{"compound": "AgHg2AlS4", "space_group": "I-42m", "method": "DFT (r2SCAN)", "remark": "without LO-TO splitting", "highest phonon wavenumber at q = 0 (without LO–TO splitting) [cm-1]": 423}
{"compound": "rhombohedral In2Al2P3As", "space_group": "No. 160", "method": "hybrid DFT (HSE06)", "calculated band gap Eg [eV]": 1.5}
{"compound": "Co2FePb", "space_group": "Fm-3m", "method": "SCAN", "remark": "doubtful: it includes the strain energy of another functional's geometry", "E_form [eV/atom]": 0.2}
{"compound": "orthorhombic ordered SnS0.5Se1.5", "space_group": "No. 31", "method": "r2SCAN+D3(BJ)", "remark": "doubtful", "conduction-band effective mass [mₑ]": 0.32}
{"compound": "RhPtCu4", "space_group": "P4/mmm", "method": "DFT (r2SCAN)", "average DOS within approximately ±0.2 eV of the Fermi level [states/eV per atom]": 0.724, "intraband plasma frequency ωp (isotropic average) [eV]": 5.772, "free-carrier plasma energy in the ab plane [eV]": 6.368, "free-carrier plasma energy in the c direction [eV]": 4.344, "orientation-averaged ρλ product [10⁻¹⁶ Ω m²]": 8.172, "ρλ perpendicular to the c-axis [10⁻¹⁶ Ω m²]": 6.644}
{"compound": "rhombohedral Y6WO12", "space_group": "No. 148", "system": "-1.2% strain applied along the [0001] axis", "method": "DFT (r2SCAN)", "remark": "without LO-TO splitting", "highest phonon wavenumber at q = 0 (without LO–TO splitting) [cm-1]": 806}
{"compound": "rhombohedral RuCo3", "space_group": "No. 166", "method": "PBEsol+DMFT", "maximum long-time d-shell magnetic moment in the paramagnetic phase [μB]": 0.892, "instantaneous d-shell moment (maximum over sites) [μB]": 1.668, "quasiparticle mass renormalisation": 2.156}
{"compound": "tetragonal BaIrRhC2", "space_group": "No. 119", "method": "r2SCAN-L", "average DOS within approximately ±0.2 eV of the Fermi level [states/eV per atom]": 0.205}
{"compound": "Ti3Sn", "space_group": "Pm-3m", "system": "+1.6% biaxial strain in the (001) plane", "method": "DFT-PBEsol", "remark": "without LO-TO splitting", "highest phonon wavenumber at q = 0 (without LO–TO splitting) [cm-1]": 264}
{"compound": "trigonal LaMnSbO6", "space_group": "No. 149", "system": "-2% equibiaxial strain in (10-10)", "method": "hybrid DFT (HSE06)", "lowest zone-center optical phonon frequency (negative if imaginary) [cm-1]": 122.1}
{"compound": "orthorhombic ordered Mo0.5W0.5Ge2", "space_group": "No. 65", "method": "hybrid DFT (HSE06)", "average volume per atom [A^3/atom]": 15}
{"compound": "Pt7Cu", "space_group": "Fm-3m", "lab value": "volume = 14.77 Å³/atom (diffraction)", "method": "PET-OMat-S (machine-learned potential)", "average volume per atom [A^3/atom]": 15}
{"compound": "triclinic CsSiTe3", "space_group": "No. 2", "method": "BLYP", "remark": "doubtful: it includes the strain energy of another functional's geometry", "E_form [eV/atom]": -0.5}
{"compound": "tetragonal Hf2MnRh", "space_group": "No. 123", "system": "+0.8% strain applied along the [110] axis", "method": "DFT (r2SCAN)", "strain averaged over the two transverse directions [%]": -0.245}
{"compound": "orthorhombic ordered Ba2Sb0.25P0.75", "space_group": "No. 38", "method": "DFT (r2SCAN)", "maximum zone-centre phonon frequency ω_max of the modelled cell [cm-1]": 198.8}
{"compound": "tetragonal Ba2MgS2Br2", "space_group": "No. 139", "method": "PBEsol+D3(BJ)", "E_form [eV/atom]": -2.2}